1. B1 AlN: HSE06@PBE computed minimum direct band gap 7.247 eV; vs lab value: AlN (F-43m): smallest direct gap 5.93 eV (film, spectroscopic ellipsometry)
2. SnSi2Ge3 (Imm2): HSE06@PBE computed minimum direct band gap 0.892 eV
3. HfSn₂S₄Se₂ (Cm), 2D slab, 1L: PBE+D3(BJ) computed minimum direct band gap 1.251 eV
4. In₂SeS (Cm), 2D slab, 1L: HSE06@PBE computed minimum direct band gap 2.601 eV
5. rock-salt KCl (Fm-3m), (110) surface, 6.8 Å film: HSE06 computed minimum direct band gap 5.264 eV; vs lab value: bulk KCl (Fm-3m): band gap 8.7 eV
6. LiBeAs (P4/nmm), (100) surface, 11.3 Å film: AM05 computed minimum direct band gap 1.758 eV
7. AgBiPI (R3m), (11-20) surface, 8.1 Å film: HSE06 computed minimum direct band gap 1.546 eV
8. AgAlSSe (Cc), (010) surface, 8.3 Å film: HSE03 computed minimum direct band gap 2.670 eV
9. In₂Ga₂AlAs₅ (Cm), (010) surface, 6.1 Å thick film: LDA computed minimum direct band gap 0.572 eV
10. CdZn₄S₃Te₂ (R3m), (112̄0) surface, 4.1 Å thick film: PBE computed minimum direct band gap 2.505 eV
11. HfO2 (P42/nmc), (100) surface, 3.6 Å film: PBE computed minimum direct band gap 3.927 eV; vs lab value: bulk HfO2 (phase not stated): smallest direct gap 5.9 eV
12. La₃YO₆ (P3m1), (112̄0) surface, 5.8 Å thick film: r2SCANh computed minimum direct band gap 3.667 eV
13. WS₂ (P6₃/mmc), 2D slab, 1L: HSE06 computed minimum direct band gap 2.424 eV; vs lab value: bulk WS2 (P63/mmc): smallest direct gap 1.97 eV (spectroscopic ellipsometry)
14. Pb₂SeTe (P4mm), (110) surface, 12.7 Å thick film: PBEsol computed minimum direct band gap 0.627 eV; vs lab value: bulk PbSe0.5Te0.5 (alloy, Fm-3m): band gap 0.3 eV (300 K, optical gap)
15. Pb₃S₂Se (P3̄m1), (112̄0) surface, 8.6 Å thick film: LDA computed minimum direct band gap 1.295 eV
16. PbFCl-type SrFBr, (100) surface, 8.3 Å thick film: PBE0@PBE computed minimum direct band gap 6.124 eV